Computed values

## AgPdSc2 [P4/mmm]
HSE06 results
elastic stiffness constant C13: 77.12 GPa
elastic stiffness constant C33: 126.2 GPa
elastic stiffness constant C44: 40.65 GPa
νH: 0.332
polycrystalline P-wave velocity: 4.702 km/s
transverse sound velocity vt of the polycrystalline aggregate: 2.357 km/s

## L10 CoPt
EAM (force field) results
remark: without LO-TO splitting
maximum zone-center phonon frequency (no LO-TO splitting): 245 cm^-1

## MgZn4 [I4/m]
r²SCAN results
electron-phonon resistivity at 300 K: 9.9 μΩ·cm

## InNi6V [P4/mmm]
PET-OMat-S (machine-learned potential) results
mean atomic volume: 12.0 Å³ per atom

## CN3Nb2Ti2 [Pm]
r2SCAN+D3(BJ)-ATM results
electronic density of states near the Fermi level (within about 0.2 eV): 0.640 states/eV per atom

## Al2LaPt2Zn [P-3m1]
r2SCAN+SOC results
mean atomic volume: 19.0 Å³ per atom

## rhombohedral InSe, at 4 GPa
r2SCAN+D3(BJ) results
mean atomic volume: 26.6 Å³ per atom

## AlAsGa2P2 [I-4m2]
B3PW91 results
calculated smallest valence-to-conduction band gap at the same k-point: 2.626 eV

## La2ScCu [P4mm]
PBEsol results
remark: doubtful
electronic density of states near the Fermi level (within about 0.2 eV): 1.366 states/eV per atom

## 3R-CuLaO2
OFR2 results
mean atomic volume: 17.7 Å³ per atom
lab value: volume 18.10 Å³/atom (diffraction)

## Hf3O8Ti [C2/m]
PBEsol results
calculated bandgap: 2.57 eV

## gamma′-Co3Ti
LDA results
minimum optical phonon frequency ω_min at the Γ point (imaginary modes negative): 193.5 cm^-1

## MgAlGaO4 [Imma]
r2SCAN+D3(BJ)-ATM results
ΔE_mix vs. Fd-3m MgAl2O4 and Fd-3m MgGa2O4: 7.531 meV per atom

## MoSe3Te3Zr2 [Cm]
PBEsol+SOC results
remark: not the ground state
calculated bandgap: 0.00 eV

## GeLi2PbS2SeTe [Cm]
optPBE-vdW results
calculated bandgap: 1.45 eV

## CCs4N4Si [C2/m]
r²SCAN results
minimum optical phonon frequency ω_min at the Γ point (imaginary modes negative): 35.50 cm^-1
average ε∞: 3.144
direction-averaged n(0): 1.773

## beta-BMo [Cmcm], +1.2% biaxial strain in the (100) plane
HSE06 results
minimum optical phonon frequency ω_min at the Γ point (imaginary modes negative): 202.5 cm^-1

## Cd5Pt [Cmmm]
r²SCAN results
minimum optical phonon frequency ω_min at the Γ point (imaginary modes negative): 65.05 cm^-1

## F6InNaRb2 [I4/m]
revPBE0 results
remark: doubtful
calculated smallest valence-to-conduction band gap at the same k-point: 8.460 eV

## BaCdIn3 [I-4m2], -2% uniaxial strain along [100]
PBEsol results
remark: without LO-TO splitting
maximum zone-center phonon frequency (no LO-TO splitting): 164 cm^-1

## LiMgZrAu [F-43m]
PET-OMAD-S+D3(BJ) (machine-learned potential) results
remark: without LO-TO splitting
maximum zone-center phonon frequency (no LO-TO splitting): 380 cm^-1

## VRu2Zn [Fm-3m], at 10 GPa
HSE06 results
calculated bandgap: 0.00 eV

## InAl3As2Sb2 [R3m]
PBEsol results
minimum optical phonon frequency ω_min at the Γ point (imaginary modes negative): 37.49 cm^-1

## CuNbZn [P-6m2], on the lattice of NbIrZn
HSE06 results
remark: without LO-TO splitting
maximum zone-center phonon frequency (no LO-TO splitting): 230 cm^-1